Calculated properties

[DFT-PBEsol] AgAuS (Fddd), +2.4% biaxial strain in the (001) plane: volume = 20.3 Å³/atom
[DFT (LDA)] ordered In0.5Ga0.5N (Pmn2_1, #31), (001) plane strained biaxially by +2%: calculated smallest direct gap = 0.317 eV; vs experiment: In0.5Ga0.5N (alloy, wurtzite, P63mc): band gap = 1.75 eV (film, 295 K, optical absorption)
[DFT-PBEsol] WTiCP (P-6m2, #187), [0001] axis strained uniaxially by +0.5%: density of states within about 0.2 eV of the Fermi level = 0.412 states/eV per atom, energy relative to the unstrained cell = 0.233 meV/atom, uniaxial stress, positive in tension = 1.297 GPa
[DFT-PBEsol] SiSn (P3m1): volume = 26.9 Å³/atom
[DFT-PBE] Hf2ZrSiO8 (P-4m2), at 1.5 GPa: volume = 10.8 Å³/atom
[DFT-PBE] Cr-Ru-Cu-Ga compound CrRuCuGa (P4mm, #99), external pressure of 12 GPa: density of states within about 0.4 eV of the Fermi level = 0.722 states/eV per atom, largest spin moment on one atom = 2.886 μB
[DFT (LDA)] Ge3Sb4 (P31c): energy of formation = 0.23 eV/atom
[r2SCAN+rVV10+SOC] lead oxide PbO, two-dimensional crystal: ionization energy = 5.09 eV
[GFN1-xTB (tight binding)] 2H-InAs, under biaxial strain of -4.5% in the (0001) plane, other dimensions fixed: energy relative to the unstrained cell = 46.19 meV/atom, mean in-plane stress, positive in tension = -6.429 GPa
[DFT-PBE] Ni-Cu compound NiCu7 (Cmmm, #65), external pressure of 4 GPa: longest distance from Ni to its first shell of neighbours = 2.548 Å, change in volume = -2.529 %
[SevenNet-l3i5 (machine-learned potential)] Co-Ni-Ru compound Co3Ni2Ru (P-3m1, #164): shear modulus (Hill average) = 77.55 GPa, Young's modulus (Hill average) = 209.8 GPa, elastic constant C11 = 391.1 GPa, elastic constant C12 = 186.5 GPa, elastic constant C13 = 148.1 GPa, elastic constant C33 = 387.3 GPa
[vdW-DF-C09] rutile MgF2, [110] axis strained uniaxially by +1.6%: volume = 11.2 Å³/atom; vs experiment: unstrained MgF2 (P42/mnm): volume = 10.73 Å³/atom (diffraction)
[DFT-PBE] TaMoN2Cl2 (P-6m2): density of states within about 0.2 eV of the Fermi level = 0.684 states/eV per atom
[rVV10] BiAs (R3m): lowest optical phonon at the zone centre (negative if imaginary) = 105.1 cm⁻¹
[MACE-MPA-0+D3(BJ) (machine-learned potential)] zinc-blende AlSb: volume = 28.9 Å³/atom; vs experiment: volume = 28.86 Å³/atom (diffraction)
[DFT-PBE] TiSiO4 (C2, #5), (001) plane strained biaxially by +0.5%: longest distance from Ti to its first shell of neighbours = 1.817 Å, strain normal to the (001) plane = -0.530 %
[EAM (force field)] Cu (Fd-3m, #227): volume = 12.7 Å³/atom; vs experiment: Cu (Fm-3m): volume = 11.81 Å³/atom (diffraction)
[DFT-PBE] Nb4CN3 (Pmm2, #25), external pressure of 3 GPa: longest distance from Nb to its first shell of neighbours = 2.255 Å, change in volume = -0.979 %
[DFT-PBEsol] Co-Pd compound Co3Pd2 (C2/m, #12): net moment = 1.20 μB/atom
[SevenNet-0 (machine-learned potential)] PtTe (R-3m) (remark: doubtful: it includes the strain energy of another functional's geometry): energy of formation = -0.38 eV/atom
[PET-MAD-S 1.6 (machine-learned potential)] yttrium scandium gallium nitride Y2ScGaN4 (P2/m, #10): shear modulus (Hill average) = 96.69 GPa, Young's modulus (Hill average) = 244.1 GPa, Poisson's ratio (Hill average) = 0.262, longitudinal speed of sound in a polycrystal = 7.225 km/s, transverse speed of sound in a polycrystal = 4.103 km/s, elastic Debye temperature = 583.7 K
[DFT-PBE] ordered Zn0.5Hg0.5Se (P4/mmm, #123), external pressure of 1.5 GPa: density of states within about 0.2 eV of the Fermi level = 0.330 states/eV per atom, mean Fermi velocity = 7.135 10⁵ m/s
[MACE-MPA-0 (machine-learned potential)] HfVO4 (Pmc21), +0.5% uniaxial strain along [001]: energy relative to the unstrained cell = 0.081 meV/atom, uniaxial stress, positive in tension = 0.277 GPa
[PBE+D3(BJ)] barium lead tin oxide BaPbSn2O6 (Amm2, #38), under biaxial strain of +1% in the (001) plane, other dimensions fixed: mean electron mass = 0.23 m_e
[DFT-r2SCAN] strontium rhodium oxide Sr2RhO4 (I4/mmm, #139), external pressure of 3 GPa: density of states within about 0.2 eV of the Fermi level = 0.303 states/eV per atom, spin polarisation near the Fermi level = -86.87 %, largest spin moment on one atom = 0.705 μB
[DFT-PBEsol] potassium tantalum niobium oxide K2TaNbO6 (Pm, #6), (001) plane strained biaxially by -4.5%: calculated band gap = 1.72 eV; vs experiment: unstrained KTa0.5Nb0.5O3 (alloy): band gap = 3.6 eV
[Stillinger-Weber (force field)] ordered CdS0.2Se0.8 (R3m, #160): volume = 27.1 Å³/atom
[DFT-PBEsol] ordered Mg0.8Zn0.2O (R-3m, #166), [0001] axis strained uniaxially by -0.5%: volume = 9.4 Å³/atom
[rev-vdW-DF2] HfSSe (P3m1, #156), under biaxial strain of -3.6% in the (0001) plane, other dimensions fixed (remark: doubtful: the gap is so narrow that the bands may be crossed or inverted): calculated smallest direct gap = 1.181 eV
[MACE-MPA-0 (machine-learned potential)] Co-Ni-Cu compound CoNi2Cu (Cmmm, #65) (remark: without LO-TO splitting): top optical phonon = 276 cm-1
[GW (G0W0 from PBE)] wurtzite AlN (P6_3mc, #186): calculated smallest direct gap = 5.868 eV; vs experiment: band gap = 6.2 eV (wurtzite, 298 K)
[PET-OMat-S (machine-learned potential)] magnesium tin sulfide Mg2SnS3 (P-3m1, #164): lowest optical phonon at the zone centre (negative if imaginary) = 68.83 cm⁻¹